orthorhombic NaGaSe2 (#72), on the lattice of AgGaSe2 by rev-vdW-DF2 → conduction-band effective mass 0.34 mₑ
rhombohedral SrPdBr6 (#148) by PBEsol → Debye temperature (elastic) 139.8 K
rhombohedral K4HgP2 (#166) by r²SCAN → a 5.654 angstrom, unit-cell edge length c 27.13 angstrom, volumetric mass density 2.778 g/cm³, mean nearest-neighbour distance 2.913 angstrom [experiment: a = 5.671 Å (single crystal, single-crystal X-ray diffraction)]
tetragonal MnFe2Si (#131) by PBEsol → total magnetic moment per atom 0.75 μB/atom [experiment: MnFe2Si (L2_1, Fm-3m): saturation moment per atom = 0.44 μB]
rhombohedral LiYTi2O6 (#146) by SevenNet-l3i5 (machine-learned potential) (remark: without LO-TO splitting) → highest optical phonon frequency at Γ 774 cm⁻¹
rhombohedral Cu4Al (#166) by PBEsol → density of states N(E) averaged over approximately EF ± 0.2 eV 0.323 states/eV per atom
β-FeB (Pnma) by r²SCAN+SOC → total magnetic moment per atom 1.02 μB/atom [experiment: saturation moment per atom = 0.549 μB (powder, magnetometry)]
monoclinic In3Al2Sb3As2 (#8) by r²SCAN → volumetric mass density 5.085 g/cm³, mean nearest-neighbour distance 2.589 angstrom, a 14.57 angstrom, b lattice parameter 4.391 angstrom, unit-cell edge length c 10.70 angstrom, conventional-cell β 119.4 deg
Ir2Co2RhAl5 (C2/m) by PET-OMat-S (machine-learned potential) → G_VRH 89.07 GPa, aggregate Young's modulus Y (VRH) 231.9 GPa, νH 0.302, polycrystalline longitudinal sound velocity 5.747 km/s, vt (polycrystal) 3.061 km/s, Debye temperature (elastic) 433.8 K
tetragonal FeSi5 (#140), on the lattice of FeGa5 by HSE06 → total magnetic moment per atom 0.39 μB/atom
monoclinic V4Pd4AgAu3 (#5), +1% biaxial strain in the (001) plane, other dimensions held by r²SCAN (remark: doubtful) → E(ε) − E(0) 2.910 meV/atom, mean in-plane stress (negative in compression) 2.875 GPa
monoclinic C2H6Cd (#14), at 6 GPa by PET-OMAD-S+D3(BJ) (machine-learned potential) (remark: doubtful: it relaxed to a cell whose proportions differ from the given one's by over 8%) → lowest zone-center optical phonon frequency (negative if imaginary) 57.62 cm⁻¹
TiMoS3Se (R3m) by rVV10 → density of states N(E) averaged over approximately EF ± 0.2 eV 0.428 states/eV per atom, G_VRH 26.85 GPa, aggregate Young's modulus Y (VRH) 68.52 GPa, elastic stiffness c11 163.8 GPa, elastic stiffness c12 53.13 GPa, elastic stiffness c13 15.50 GPa
rhombohedral MgCd4S3Te2 (#160) by PBEsol → mean atomic volume 28.1 Å³/atom
triclinic C11H13ClN2O (#2), +0.5% uniaxial strain along [100] by r²SCAN+D4 (remark: doubtful) → conduction-band effective mass 5.23 mₑ
Cd3Hg2Zn3S8 (P3m1), -0.5% uniaxial strain along [0001] by PET-MAD-S 1.6+D3(BJ) (machine-learned potential) → mean atomic volume 22.9 Å³/atom